In the lab, unstrained PdF4 (Fdd2) shows a volume of 12.57 Å³/atom (diffraction). Within r²SCAN+D3(BJ)-ATM, orthorhombic PdF4 (#43) (+2.4% (001) biaxial strain) is found to have a mean atomic volume of 12.5 Å^3/atom.